Calculated properties

GGA-PBEsol predicts that L10 AuCu ((001)-plane biaxial strain: +0.5%) has a strain normal to the (001) plane of -0.783 %.
GGA-PBE gives Hf2TiC2N (#164) a density of states within about 0.2 eV of the Fermi level of 0.183 states/eV per atom.
GGA-PBEsol gives MoRuN (P4/nmm) a theoretical band gap of 0.00 eV.
PET-MAD-S 1.6 (machine-learned potential) gives Al (aluminum) ((001)-plane biaxial strain: +0.75%) a volume of 16.0 Å³/atom. When unstrained Al (Fm-3m) is measured, the volume is 16.60 Å³/atom (diffraction).
r²SCAN predicts that HfMo3N4 (#187) has a density of states within about 0.2 eV of the Fermi level of 0.482 states/eV per atom, a shear modulus (Hill average) of 145.6 GPa, a Young's modulus (Hill average) of 380.7 GPa, an elastic constant C11 of 567.7 GPa, an elastic constant C12 of 215.8 GPa and an elastic constant C13 of 212.4 GPa.
MACE-MPA-0 (machine-learned potential) predicts that TiAl2 (#164) has a volume of 16.2 Å³/atom. In experiments on TiAl2 (Cmmm), the volume is 16.09 Å³/atom (diffraction).
DFT-LDA predicts that Si2N2O (disilicon dinitride oxide) (#36) (pressure: 4 GPa) has a mean electron effective mass of 0.49 m_e.
GGA-PBEsol predicts that white tin (tin) (remark: without LO-TO splitting) has a highest zone-center phonon frequency of 133 cm-1. As measured, it has a highest zone-centre phonon of 125.1 cm⁻¹ (beta-Sn, body-centred tetragonal, 300 K, Raman scattering).